First-principles data

We ran r2SCAN+D3(BJ) on α-BeCl2 in Ibam (+1.2% biaxial strain in the (001) plane) and found that its lattice parameter a is 5.240 Å, its cell parameter along the b axis is 9.853 Å, its c is 5.196 Å, its density is 1.978 g/cm3, its mean nearest-neighbor separation is 2.026 Å and its shortest Cl–X distance (X in the first shell) is 2.026 Å. Experiment gives BeCl2 (Ibam) a = 5.285, b = 9.807, c = 5.227 Å (diffraction, on the paper's own axes). Experiment gives unstrained BeCl2 (orthorhombic, Ibam) a density of 1.9 g/cm³ (298 K). We ran GGA-PBEsol on YSi2TaO8 in I-4m2 and found that its m_e* is 1.85 m_0. We ran GGA-PBEsol on Si5C3Ge2 in I-4m2 (+1.6% biaxial strain in the (001) plane) and found that its lattice parameter a is 3.366 Å, its c is 24.70 Å, its density is 3.818 g/cm3, its mean nearest-neighbor separation is 2.028 Å, its shortest Ge–X distance (X in the first shell) is 2.311 Å and its longest Ge–X distance (X = first-shell neighbor) is 2.315 Å. We ran r²SCAN on CsK in Pm-3m (-2% biaxial strain in the (001) plane) and found that its lowest optical phonon frequency at Γ (imaginary shown as negative) is 51.89 cm^-1. We ran r²SCAN on A15 Nb3Pt in Pm-3n (+1.5% biaxial strain in the (111) plane) and found that its DOS near E_F (about ±0.2 eV) is 1.198 states/eV per atom, its total energy per atom referenced to zero strain is 6.521 meV per atom and its average of the two in-plane principal stresses (tension taken as positive) is 4.223 GPa. We ran optB88-vdW on GaAs (+3% biaxial strain in the (001) plane) and found that its V/N is 24.4 A^3/atom. As measured, unstrained GaAs (F-43m) has a volume of 22.59 Å³/atom (diffraction). We ran PBE+U on NiCr3Cu4O8 in C2/m and found that its V/N is 10.3 A^3/atom. When PbNiCoMn in F-43m is calculated with GGA-PBE, the lowest optical phonon frequency at Γ (imaginary shown as negative) is 157.2 cm^-1.